Computed values

- Al5BN6 in P31m, +3% uniaxial strain along [0001], other dimensions held: PBEsol computed electronic band gap 4.26 eV
- Ir2W in Cmcm, No. 63, cell parameters taken from WNi2: HISS computed electronic band gap 0.00 eV
- LaFe2Ge2 in I4/mmm, +1.6% uniaxial strain along [100]: HSEsol computed electronic band gap 0.00 eV; vs experiment: unstrained LaFe2Ge2 (I4/mmm): band gap = 0 eV (a metal, no gap)
- monoclinic WO3 in P21/c: r2SCAN-L (remark: doubtful: the cells may differ in a second way, such as a distortion that only some of them made, so their differences needn't come from the stated change) computed electronic band gap 1.89 eV; vs experiment: band gap = 2.8 eV (approximate)
- Cr2Zn in I4/mmm, on the lattice of Cr2Al: HSE06 computed electronic band gap 0.00 eV
- SnCaKRbO4 in P2/m, No. 10: HSE06 computed electronic band gap 3.79 eV
- GeSi2 in Imma, No. 74, uniaxial strain ∥ [010]: -0.5%: PBEsol computed electronic band gap 0.35 eV
- MgZn5S3Se3 in P3m1, +2.4% biaxial strain in the (0001) plane: DD-RSH-CAM computed electronic band gap 3.36 eV
- Ni2Si3 in P63/mmc: PBEsol+DMFT computed electronic band gap 0.00 eV
- Ni2PdHfGe2 in P4mm, No. 99: HSE06 computed electronic band gap 0.00 eV
- Zn4MgSe2Te3 in I-4m2, No. 119: HSE06 computed electronic band gap 2.08 eV
- ScBaTe2F in P4/mmm, No. 123: r2SCAN computed electronic band gap 0.51 eV
- SnAg2BaS4 in I222, No. 23, uniaxial strain ∥ [010]: -1.2%: HSE06 computed electronic band gap 1.40 eV; vs experiment: SnAg2BaS4 (I222): optical gap = 1.77 eV (at room temperature, by diffuse reflectance, on a polycrystalline sample)
- WTaN2 in Cmc21, No. 36: WC computed electronic band gap 0.00 eV
- HgZn4SeTe4 in I-4, No. 82: B3LYP computed electronic band gap 1.82 eV
- 2H-WS2: LDA computed electronic band gap 0.85 eV; vs experiment: band gap = 1.35 eV (indirect)
- AgYSrSe3 in Cmcm, No. 63: HLE17 computed electronic band gap 1.99 eV
- InZr4GeN2 in P-6m2, No. 187: PBEsol computed electronic band gap 0.00 eV
- AlScN2 in P4/mmm, No. 123, at 6 GPa: sX-LDA computed electronic band gap 1.53 eV
- Zn3V in Cmcm, No. 63: HSE06 computed electronic band gap 0.00 eV
- SnZrC2 in P3m1, No. 156: DD-RSH-CAM computed electronic band gap 2.18 eV
- α′-Ga2S3 in Cc, No. 9, at 8 GPa: MN12-SX computed electronic band gap 3.24 eV; vs experiment: Ga2S3 (Cc) at ambient pressure: band gap = 3.2 eV
- Mo4V in R-3m, No. 166: HSE06 computed electronic band gap 0.00 eV
- SrPt2ZnGa in I-4m2: HSE06 computed electronic band gap 0.00 eV
- Sn2H3Br in Cmcm, No. 63: r2SCANh computed electronic band gap 1.19 eV
- Ge3Si11 in I-4m2, on the lattice of Sn3Si11: GW (G₀W₀@r2SCAN) computed electronic band gap 1.16 eV
- NbCdGa2 in P4/mmm: MS2 computed electronic band gap 0.00 eV
- GaInP2 in R-3m, No. 166: HISS computed electronic band gap 0.95 eV; vs experiment: Ga0.5In0.5P (alloy, F-43m): band gap = 1.98 eV
- AlTe in R-3m, No. 166, input structure in space group C2/m: HSE06+D3(BJ) computed electronic band gap 1.61 eV
- PbAgBr3 in Pm, No. 6, (001) biaxial strain, ε = +1.2%: sX-LDA computed electronic band gap 3.22 eV
- MgPb3S4 in Amm2, No. 38: r2SCAN0+SOC (remark: doubtful: the k-points may have missed a band edge, or a crossing of bands) computed electronic band gap 1.89 eV
- In3Ga2P3Sb2 in R3m, +2% uniaxial strain along [1-100]: r2SCAN computed electronic band gap 0.00 eV